Computed values

Q: What does DFT (PBEsol) give for Hf<sub>4</sub>WC<sub>5</sub> (space group R-3m) ((0001) plane strained biaxially by +1%)?
A: The unit-cell edge length a is 3.245 Å, the c is 39.18 Å, the ρ is 13.35 g/cm³, the average nearest-neighbor distance ⟨d<sub>NN</sub>⟩ is 2.271 Å, the minimum first-shell distance around Hf is 2.292 Å and the maximum first-shell bond length around hafnium is 2.311 Å.

Task: estimate the HSE06@PBE result for HfGeSi<sub>2</sub>O<sub>8</sub> (space group Imm2) (biaxially strained by +2% in the (001) plane, cell otherwise fixed).
Answer: computed smallest direct gap 4.268 eV

Task: estimate the Stillinger-Weber (force field) result for Hg<sub>5</sub>S<sub>3</sub>Se<sub>2</sub> (space group R3m).
Answer: incompressibility 61 GPa

Task: estimate the PW91 result for WSiC<sub>2</sub> (space group Pm) (under uniaxial strain of +1.5% in the [010] direction).
Answer: N(E) within ~0.4 eV of E<sub>F</sub> 0.353 states/eV per atom

Task: estimate the DFT (r2SCAN) result for a 2D form of InGe<sub>2</sub>SbS<sub>5</sub> (+1.2% in-plane biaxial strain).
Answer: average nearest-neighbor distance ⟨d<sub>NN</sub>⟩ 2.659 Å, out-of-plane distance between the outermost atoms 12.31 Å, minimum first-shell distance around S 2.534 Å and maximum first-shell bond length around sulfur 2.903 Å

Task: estimate the DFT (PBE) result for YMnSb (space group Pnma).
Answer: net spin moment 0.99 μ_B/atom

Q: What does DFT (PBE) give for Zr<sub>2</sub>Ti<sub>2</sub>VN<sub>5</sub> (space group R-3m) ((0001) plane strained biaxially by -1.6%)?
A: The N(E) within ~0.2 eV of E<sub>F</sub> is 0.454 states/eV per atom, the energy relative to the unstrained structure is 7.450 meV atom⁻¹ and the average in-plane stress (σ<sub>xx</sub> + σ<sub>yy</sub>)/2 (tensile > 0) is -7.796 GPa.

Q: What does DFT (LDA) give for Ca<sub>3</sub>Mn<sub>2</sub>O<sub>7</sub> (space group Cmcm) (biaxially strained by -3.6% in the (001) plane, cell otherwise fixed)?
A: The net spin moment is 0.50 μ_B/atom.

Q: What does mBJ give for InAlGa2O6 (space group Cm) (remark: doubtful)?
A: The hole effective mass (harmonic mean over directions) is 1.676 m_e.

Q: What does SevenNet-0 (machine-learned potential) give for FePtMn<sub>2</sub> (space group F-43m)?
A: The shear modulus (VRH average) is 26.13 GPa, the polycrystalline Young's modulus (Hill) is 73.92 GPa, the c<sub>11</sub> is 158.0 GPa, the c<sub>12</sub> is 136.9 GPa, the c<sub>44</sub> is 47.15 GPa and the ν<sub>VRH</sub> is 0.414.

Q: What does DFT (PBE) give for a 2D form of SnS (remark: doubtful)?
A: The electron affinity is 4.34 eV.

Q: What does PBE+rVV10L give for InVN2Cl2 (space group Cm) (-2% biaxial strain in the (100) plane)?
A: The computed smallest direct gap is 1.465 eV.

Task: estimate the DFT (PBEsol) result for Al3NPAs (space group P3m1) (remark: doubtful: it includes the strain energy of another functional's geometry).
Answer: ΔH<sub>f</sub> -0.48 eV/atom

Task: estimate the DFT (PBE) result for alpha-GeTe (space group R3m).
Answer: unit-cell edge length a 4.219 Å, c 10.86 Å, ρ 5.957 g/cm³, average nearest-neighbor distance ⟨d<sub>NN</sub>⟩ 2.847 Å and minimum Ge–neighbor distance d<sub>min</sub> 2.847 Å
When GeTe (R3m) is measured, a = 4.173, c = 10.691 Å (300 K, diffraction) and the density is 6.19 g/cm³ (298 K).

Task: estimate the DFT (PBEsol) result for Zn<sub>3</sub>GeO<sub>4</sub> (space group Cm).
Answer: V/N 12.7 A^3/atom

Q: What does GLLB-SC give for Ga<sub>4</sub>B<sub>3</sub>P<sub>7</sub> (space group Cm) (under uniaxial strain of -1.5% in the [001] direction)?
A: The effective mass of electrons is 0.35 m_e.

Task: estimate the DFT (PBE) result for Sr2Hf7O16 (space group R-3) (-2.25% biaxial strain in the (0001) plane, other dimensions held).
Answer: average nearest-neighbor distance ⟨d<sub>NN</sub>⟩ 2.093 Å, minimum first-shell distance around Hf 2.022 Å and maximum first-shell bond length around hafnium 2.274 Å

Q: What does PET-MAD-S 1.6+D3(BJ) (machine-learned potential) give for CdI2-type HfSe<sub>2</sub> (applied [11-20]–[0001] shear of +0.75%)?
A: The energy relative to the unstrained structure is 0.045 meV atom⁻¹ and the shear component of the stress tensor is 0.091 GPa.

Task: estimate the PBE+D3 result for α-AgAlO<sub>2</sub> (-3.6% [0001] uniaxial strain, lateral dimensions fixed).
Answer: computed energy band gap 1.95 eV
In experiments on unstrained AgAlO2 (3-layer polytype, R-3m), the band gap is 3.2 eV (powder, diffuse reflectance).

Q: What does DFT (PBEsol) give for CaMgAsI (space group Pmm2) (remark: doubtful)?
A: The hole effective mass (harmonic mean over directions) is 1.867 m_e.

Task: estimate the PBE+U result for Cs<sub>2</sub>Li<sub>3</sub>CrO<sub>4</sub> (space group Ibam).
Answer: net spin moment 0.30 μ_B/atom

Task: estimate the HSE06@PBE result for In<sub>2</sub>AlAs<sub>3</sub> (space group Pm) (under uniaxial strain of -2.4% in the [100] direction).
Answer: computed smallest direct gap 0.949 eV

Task: estimate the EAM (force field) result for L10 PtPd (space group P4/mmm) ((001) plane strained biaxially by -1.5%) (remark: without LO-TO splitting).
Answer: top zone-centre optical mode 196 cm-1

Task: estimate the SCAN result for SrPb<sub>3</sub> (space group Pm-3m) ((111) plane strained biaxially by +2%).
Answer: N(E) within ~0.2 eV of E<sub>F</sub> 0.338 states/eV per atom, energy relative to the unstrained structure 5.932 meV atom⁻¹ and average in-plane stress (σ<sub>xx</sub> + σ<sub>yy</sub>)/2 (tensile > 0) 1.420 GPa